formula; space group; case; method; remark; result; observed
Ni3PtSi8; Pm-3m; -; DFT (r2SCAN); -; "calculated density 5.982 g/cm³; average nearest-neighbor distance ⟨dNN⟩ 2.359 angstrom; unit-cell parameter a 5.489 angstrom; avg. distance from Ni to its 8 NNs 2.349 angstrom; avg. distance from Pt to its 8 NNs 2.465 angstrom"; -
Cd2ZnSTe2; I-4m2; -; DFT (r2SCAN); -; "calculated density 5.410 g/cm³; average nearest-neighbor distance ⟨dNN⟩ 2.617 angstrom; unit-cell parameter a 4.374 angstrom; cell length c 18.52 angstrom; average distance from the Zn site to its 4 nearest neighbors 2.650 angstrom"; -
Zr2RhHg; P4/mmm; -; DFT (PBEsol); -; "calculated density 10.67 g/cm³; average nearest-neighbor distance ⟨dNN⟩ 2.877 angstrom; unit-cell parameter a 3.118 angstrom; cell length c 7.778 angstrom; average distance from the Rh site to its 8 nearest neighbors 2.810 angstrom"; -
MnAlO3; R-3; -; DFT (r2SCAN); not the ground state; "calculated density 4.625 g/cm³; average nearest-neighbor distance ⟨dNN⟩ 1.891 angstrom; unit-cell parameter a 4.912 angstrom; cell length c 13.39 angstrom; average distance from the Mn site to its 6 nearest neighbors 2.028 angstrom"; -
NaSrInF6; P312; -; hybrid DFT (HSE06); -; "calculated density 3.876 g/cm³; average nearest-neighbor distance ⟨dNN⟩ 2.147 angstrom; unit-cell parameter a 5.699 angstrom; cell length c 5.170 angstrom; average distance from the In site to its 6 nearest neighbors 2.083 angstrom"; -
CrFe2Ir9; P-3m1; -; DFT (r2SCAN); -; "calculated density 18.98 g/cm³; average nearest-neighbor distance ⟨dNN⟩ 2.684 angstrom; unit-cell parameter a 5.388 angstrom; cell length c 6.590 angstrom; avg. distance from Fe to its 12 NNs 2.695 angstrom; avg. distance from Cr to its 12 NNs 2.687 angstrom"; -
BaAuGaSn2; I4mm; -; DFT (r2SCAN); -; "calculated density 8.113 g/cm³; average nearest-neighbor distance ⟨dNN⟩ 2.870 angstrom; unit-cell parameter a 4.826 angstrom; cell length c 11.27 angstrom; average distance from the Au site to its 5 nearest neighbors 2.772 angstrom"; -
Ba2SrMgS4; Cmmm; -; DFT (r2SCAN); -; "calculated density 3.730 g/cm³; average nearest-neighbor distance ⟨dNN⟩ 2.885 angstrom; unit-cell parameter a 8.644 angstrom; unit cell dimension b 12.12 angstrom; cell length c 4.376 angstrom; average distance from the Mg site to its 6 nearest neighbors 2.941 angstrom"; -
Mg2Ga; P-62m; -; DFT (r2SCAN); -; "calculated density 3.317 g/cm³; average nearest-neighbor distance ⟨dNN⟩ 2.830 angstrom; unit-cell parameter a 7.693 angstrom; cell length c 3.467 angstrom; average distance from the Ga site to its 9 nearest neighbors 2.876 angstrom"; Mg2Ga (P-62c): density = 3.25 g/cm³ (single crystal, X-ray density)
L21 TiCo2Ga; -; biaxially strained by +3% in the (001) plane; DFT (r2SCAN); -; "calculated density 7.801 g/cm³; average nearest-neighbor distance ⟨dNN⟩ 2.536 angstrom; shortest Co nearest-neighbour distance 2.536 angstrom; d_max from Co to its first coordination shell 2.536 angstrom; strain along the (001) plane normal -2.752 %"; -
Zr2MoAu; Fm-3m; biaxially strained by +2% in the (001) plane; DFT (r2SCAN); -; "calculated density 10.18 g/cm³; average nearest-neighbor distance ⟨dNN⟩ 2.932 angstrom; shortest Au nearest-neighbour distance 2.932 angstrom; d_max from Au to its first coordination shell 2.932 angstrom; strain along the (001) plane normal -2.256 %"; -
Na2LiInBrCl5; P1; -; DFT (r2SCAN); -; "calculated density 2.731 g/cm³; average nearest-neighbor distance ⟨dNN⟩ 2.583 angstrom; unit-cell parameter a 6.654 angstrom; unit cell dimension b 6.664 angstrom; cell length c 7.611 angstrom; avg. distance from Br to its 4 NNs 2.826 angstrom"; -
Rb2PdC2; P-3m1; -; hybrid DFT (HSE06); -; "calculated density 3.722 g/cm³; average nearest-neighbor distance ⟨dNN⟩ 2.176 angstrom; unit-cell parameter a 5.421 angstrom; cell length c 5.282 angstrom; average distance from the Rb site to its 12 nearest neighbors 3.534 angstrom"; a = 5.357, c = 5.289 Å (298 K, neutron powder diffraction)
ordered Sn0.5Si0.5; F-43m; -; DFT (r2SCAN); -; "calculated density 4.474 g/cm³; average nearest-neighbor distance ⟨dNN⟩ 2.606 angstrom; avg. distance from Si to its 4 NNs 2.606 angstrom; avg. distance from Sn to its 4 NNs 2.606 angstrom"; -
PtNi2Si3; P4/mmm; -; DFT (r2SCAN); -; "calculated density 9.104 g/cm³; average nearest-neighbor distance ⟨dNN⟩ 2.467 angstrom; unit-cell parameter a 2.835 angstrom; cell length c 9.000 angstrom; mean first-shell distance ⟨R⟩ for the Si site 2.632 angstrom"; -
Tl2Ga2S3Se; Cm; -; r²SCAN+rVV10; -; "calculated density 5.827 g/cm³; average nearest-neighbor distance ⟨dNN⟩ 2.467 angstrom; unit-cell parameter a 17.14 angstrom; unit cell dimension b 3.774 angstrom; cell length c 6.546 angstrom; interaxial angle β in the conventional cell 103.2 degrees"; -
ZrTe2; R-3m; -; r²SCAN+rVV10; -; "calculated density 5.978 g/cm³; average nearest-neighbor distance ⟨dNN⟩ 2.906 angstrom; unit-cell parameter a 3.989 angstrom; cell length c 20.95 angstrom; average distance from the Te site to its 3 nearest neighbors 2.906 angstrom"; ZrTe2 (P-3m1): density = 6.38 g/cm³
LuAuOSe; Cmme; -; DFT (r2SCAN); -; "calculated density 10.67 g/cm³; average nearest-neighbor distance ⟨dNN⟩ 2.381 angstrom; unit-cell parameter a 5.496 angstrom; unit cell dimension b 5.522 angstrom; cell length c 9.577 angstrom; average distance from the Lu site to its 4 nearest neighbors 2.218 angstrom"; -
CaPbSSe; R3m; -; DFT (PBEsol); -; "calculated density 5.797 g/cm³; average nearest-neighbor distance ⟨dNN⟩ 2.903 angstrom; unit-cell parameter a 4.152 angstrom; cell length c 20.62 angstrom; average distance from the Ca site to its 6 nearest neighbors 2.893 angstrom"; -
Ti2MoCu; P4/mmm; -; DFT (r2SCAN); -; "calculated density 7.029 g/cm³; average nearest-neighbor distance ⟨dNN⟩ 2.688 angstrom; unit-cell parameter a 3.175 angstrom; cell length c 5.981 angstrom; average distance from the Cu site to its 14 nearest neighbors 2.886 angstrom"; -
ordered YTaGe0.5Si0.5; P4mm; -; DFT (r2SCAN); -; "calculated density 8.490 g/cm³; average nearest-neighbor distance ⟨dNN⟩ 2.810 angstrom; unit-cell parameter a 4.019 angstrom; cell length c 7.754 angstrom; average distance from the Ta site to its 8 nearest neighbors 2.796 angstrom"; -
ZnVF6; P312; -; DFT (r2SCAN); -; "calculated density 4.136 g/cm³; average nearest-neighbor distance ⟨dNN⟩ 1.871 angstrom; unit-cell parameter a 4.834 angstrom; cell length c 4.569 angstrom; average distance from the V site to its 6 nearest neighbors 1.849 angstrom"; -
RuAl; P42/mmc; -; DFT (r2SCAN); -; "calculated density 7.604 g/cm³; average nearest-neighbor distance ⟨dNN⟩ 2.611 angstrom; unit-cell parameter a 5.397 angstrom; cell length c 3.840 angstrom; average distance from the Ru site to its 12 nearest neighbors 2.690 angstrom"; RuAl (B2, Pm-3m): density = 7.95 g/cm³
rutile SnO2; -; -; DFT (r2SCAN); -; "calculated density 6.902 g/cm³; average nearest-neighbor distance ⟨dNN⟩ 2.059 angstrom; unit-cell parameter a 4.760 angstrom; cell length c 3.201 angstrom; average distance from the Sn site to its 6 nearest neighbors 2.064 angstrom"; density = 7 g/cm³ (cassiterite, synthetic), a = 4.737, c = 3.185 Å (tetragonal)